{"compound": "IrGa2", "space_group": "Immm", "method": "MACE-MPA-0 (machine-learned potential)", "remark": "without LO-TO splitting", "highest zone-center phonon [cm-1]": 228}
{"compound": "L12 TiAl3", "system": "+1.5% [110]/[001] shear strain", "method": "r2SCAN", "remark": "without LO-TO splitting", "highest zone-center phonon [cm-1]": 363}
{"compound": "RuZnGa2", "space_group": "P4/mmm", "method": "r2SCAN", "remark": "doubtful: it relaxed to a cell whose proportions differ from the given one's by over 8%; without LO-TO splitting", "highest zone-center phonon [cm-1]": 218}
{"compound": "hexagonal MoTe2", "system": "+4.5% [1-100]/[0001] shear strain", "experiment": "unstrained MoTe2 (P63/mmc): highest zone-centre phonon 290 cm⁻¹ (micro-Raman)", "method": "LDA", "remark": "without LO-TO splitting", "highest zone-center phonon [cm-1]": 296}
{"compound": "TiNi5", "space_group": "Cmmm", "system": "ε_[001] = -2%, uniaxial", "method": "PBEsol", "remark": "without LO-TO splitting", "highest zone-center phonon [cm-1]": 288}
{"compound": "Sn3Se2Te", "space_group": "P2_1/m", "method": "r2SCAN", "remark": "without LO-TO splitting", "highest zone-center phonon [cm-1]": 150}
{"compound": "Pb3CdSSe3", "space_group": "Imm2", "method": "r2SCAN+rVV10", "remark": "without LO-TO splitting", "highest zone-center phonon [cm-1]": 219}
{"compound": "Ba4SbICl4", "space_group": "Cm", "method": "r2SCAN", "remark": "without LO-TO splitting", "highest zone-center phonon [cm-1]": 187}
{"compound": "ordered Cs1.5Rb0.5Se", "space_group": "P-4m2", "system": "in the Cs3RbTe2 lattice", "method": "PBEsol", "remark": "without LO-TO splitting", "highest zone-center phonon [cm-1]": 85}
{"compound": "ordered Zn0.25Hg0.75Se", "space_group": "Amm2", "method": "N12", "remark": "without LO-TO splitting", "highest zone-center phonon [cm-1]": 184}
{"compound": "ordered EuMgSi0.5Ge0.5", "space_group": "Pmc2_1", "method": "PBEsol", "remark": "without LO-TO splitting", "highest zone-center phonon [cm-1]": 286}
{"compound": "Sc2NiPd", "space_group": "P4/mmm", "method": "PBEsol", "remark": "doubtful; without LO-TO splitting", "highest zone-center phonon [cm-1]": 259}